Calculated properties

[MS2] 1T-PdTe₂: theoretical band gap = 0.0 eV; vs experiment: band gap 0 eV (C6, a metal, no gap)
[hybrid DFT (HSE06)] ordered Ge₀.₂₅Si₀.₇₅C (P3m1), fixed PbSi₃C₄ cell: theoretical band gap = 2.9 eV
[HSE06@PBE] Cd₆S₃Se₂Te (Cm), uniaxial strain ε = -0.5% along [100]: theoretical band gap = 1.2 eV
[DFT (PBEsol)] Ruddlesden-Popper Sr₂SnO₄ (I4/mmm), +2.4% biaxial strain in (100), no Poisson relaxation: theoretical band gap = 2.4 eV; vs experiment: unstrained Sr2SnO4 (Cmce): optical gap 4.6 eV (roughly, at an unstated temperature, by optical absorption)